Computed values

FeB-type HfSi by DFT (PBE) (remark: doubtful: it includes the strain energy of another functional's geometry) => energy of formation -0.80 eV per atom [experiment: formation enthalpy = -142.26 kJ/mol]
Ti$_{3}$PtSi$_{4}$ (Amm2) by MACE-MPA-0 (machine-learned potential) => energy of formation -0.56 eV per atom
cubic perovskite BaMoO3 (Pm-3m) by DFT (r2SCAN) => energy of formation -2.66 eV per atom [experiment: formation enthalpy = -1228 kJ/mol, or -2.546 eV/atom (cubic perovskite, powder, 298.15 K, oxygen bomb calorimetry)]
Mo$_{3}$WS$_{8}$ (Pmm2) by MACE-MPA-0+D3(BJ) (machine-learned potential) => energy of formation -0.98 eV per atom
Mg$_{3}$SeTe$_{2}$ (C2/m) by DFT (PBEsol) => energy of formation -0.95 eV per atom
PbOS (P4/nmm) by DFT-LDA => energy of formation -0.42 eV per atom
Hf$_{3}$Si$_{3}$N$_{8}$ (P$\bar{6}$) by DFT (r2SCAN) => energy of formation -1.32 eV per atom
InC (P6$_{3}$/mmc) by MACE-MPA-0 (machine-learned potential) => energy of formation 1.41 eV per atom
Hg$_{5}$STe$_{4}$ (R3m) by PET-MAD-S 1.6 (machine-learned potential) => energy of formation -0.19 eV per atom
WNbSe2Te2 (P3m1) by optB88-vdW (remark: doubtful: it includes the strain energy of another functional's geometry) => energy of formation -0.41 eV per atom
Ta$_{2}$GdRbO$_{7}$ (P4/mmm) by PBE+U => energy of formation -3.32 eV per atom
Mo$_{3}$WSeTe$_{7}$ (Pm) by DFT-LDA (remark: doubtful: it includes the strain energy of another functional's geometry) => energy of formation -0.26 eV per atom